Calculated properties

Mo₃SiC₄ (P4̄3m, no. 215), on the lattice of Sn3SiC4
functional: PBEsol
mean density of states in a window of roughly ±0.2 eV centred on EF: 0.771 states/eV per atom

InAlSb2 (P3m1)
functional: PBEsol
remark: without LO-TO splitting
highest-frequency Γ mode without LO–TO splitting: 305 1/cm

high-temperature BaGeO₃
functional: PBEsol+D3
remark: doubtful: it includes the strain energy of another functional's geometry
total energy with respect to the Pm3̄m structure: -68.21 meV atom⁻¹

ordered HgSe₀.₂₅Te₀.₇₅ (R3m, no. 160)
functional: PET-MAD-S 1.6+D3(BJ) (machine-learned potential)
elastic stiffness c44: 7.92 GPa

Ba₂CaNb₃O₉ (Cmmm, no. 65)
functional: MACE-MPA-0 (machine-learned potential)
bulk modulus: 165 GPa

ordered PbS₀.₂₅Se₀.₂₅Te₀.₅ (C2/m, no. 12), -1.5% uniaxial strain along [100]
functional: PET-OMat-S (machine-learned potential)
volume: 32 Å^3/atom

CsCl-type LiAu (Pm-3m), +2% biaxial strain in the (111) plane
functional: AM05
calculated energy gap: 0.0 eV

Ge₃N₄ (I4̄3d, no. 220), -2.4% uniaxial strain along [110]
functional: PBEsol
volume: 11 Å^3/atom

InGaAlN₃ (P3m1, no. 156)
functional: PET-OMat-S (machine-learned potential)
bulk modulus: 153 GPa

Ga₄Al₂P₃As₃ (Cm, no. 8), +3% uniaxial strain along [010]
functional: PBE
harmonic average of the effective mass of holes over crystal directions: 0.189 m_e
E_strain: 6.759 meV atom⁻¹
uniaxial stress (+ tensile, − compressive): 3.262 GPa

Sc₂InN₃ (P3̄m1, no. 164)
functional: PET-OMat-S+D3(BJ) (machine-learned potential)
formation energy per atom: -1.4 eV per atom

Se (Pmc2₁, no. 26), at 4.5 GPa
functional: PBE
volume: 21 Å^3/atom
measured: Se (P21/c) at ambient pressure: volume = 29.81 Å³/atom (299 K, diffraction)

ordered Zr₀.₅Ti₀.₅C (R3̄m, no. 166)
functional: PBEsol
lowest zone-center optical phonon frequency (negative if imaginary): 225.3 1/cm

Ba₂InSbO₆ (P4/mmm, no. 123)
functional: r2SCAN
volume: 14 Å^3/atom

InAlN2 (P3m1), +2% biaxial strain in the (0001) plane
functional: PET-OMat-S (machine-learned potential)
E_strain: 9.711 meV atom⁻¹
mean in-plane stress (negative in compression): 5.702 GPa

CuAu-ordered InGaSb2 (P-4m2)
functional: PBE+D3
volume: 32 Å^3/atom

ordered KSn₀.₅Ge₀.₅Cl₃ (Pm, no. 6), +1.5% biaxial strain in the (100) plane
functional: LAK
remark: doubtful
harmonic average of the effective mass of holes over crystal directions: 0.896 m_e

W₂Ni (Fm3̄m, no. 225)
functional: PET-OMat-S (machine-learned potential)
elastic stiffness c11: 258.4 GPa
elastic stiffness c12: 217.5 GPa
elastic stiffness c44: -32.16 GPa

BaPd₂As₂ (P4/mmm, no. 123)
functional: vdW-DF-C09
formation energy per atom: -0.8 eV per atom

ordered SnS₁.₂₅Se₀.₇₅ (Cm, no. 8), Cm order with 54% unlike pairs
functional: PBEsol0
calculated energy gap: 2.1 eV
measured: SnS1.25Se0.75 (alloy, P-3m1): optical gap = 1.71 eV (300 K, piezoreflectance)

Hf₃GeO₈ (P2/m, no. 10)
functional: revPBE
calculated energy gap: 2.6 eV

IrCoAl₂ (P4/mmm, no. 123), on the lattice of IrRhAl2
functional: PBE
mean nearest-neighbor separation: 2.584 angstrom
average of the 8 shortest interatomic distances from the Co site: 2.561 angstrom

ordered Na₀.₅Li₀.₅NbO₃ (R32, no. 155)
functional: MACE-MPA-0 (machine-learned potential)
remark: without LO-TO splitting
highest-frequency Γ mode without LO–TO splitting: 879 1/cm

SnSi3O8 (C2/m), C2/m order
functional: r2SCAN+D3(BJ)
remark: doubtful: it includes the strain energy of another functional's geometry
ΔE relative to the P2/m configuration: -9.229 meV atom⁻¹

ordered In₀.₅Al₀.₅As₀.₅Sb₀.₅ (Pmm2, no. 25), on the lattice of InAlPSb
functional: PET-OMat-S (machine-learned potential)
bulk modulus: 63 GPa

PbSb2O6-type SrSb₂O₆, -1.5% biaxial strain in the (0001) plane
functional: PBE
volume: 15 Å^3/atom
measured: unstrained SrSb2O6 (P-31m): volume = 14.35 Å³/atom (294 K, diffraction)

ordered Ga₀.₅Al₀.₅N (P3m1, no. 156), at 5 GPa
functional: PBEsol
ΔV/V0: -2.399 %

Co₂HfSi₂ (I4/mmm, no. 139), -1.6% biaxial strain in the (001) plane
functional: PBE
calculated energy gap: 0.0 eV

La2Al3In (Pmm2), -2% biaxial strain in the (001) plane
functional: PET-OMAD-S (machine-learned potential)
volume: 24 Å^3/atom

galena (PbS), +1% biaxial strain in the (001) plane
functional: PET-OMat-S (machine-learned potential)
volume: 28 Å^3/atom
measured: unstrained PbS (Fm-3m): volume = 25.91 Å³/atom (150 K, diffraction)

SnWO₅ (Cc, no. 9), -3% uniaxial strain along [010]
functional: TPSS
remark: doubtful
harmonic average of the effective mass of holes over crystal directions: 7.561 m_e

Ca4PSbO (I4mm), +1.6% biaxial strain in the (001) plane
functional: PBEsol
calculated smallest valence-to-conduction band gap at the same k-point: 1.282 eV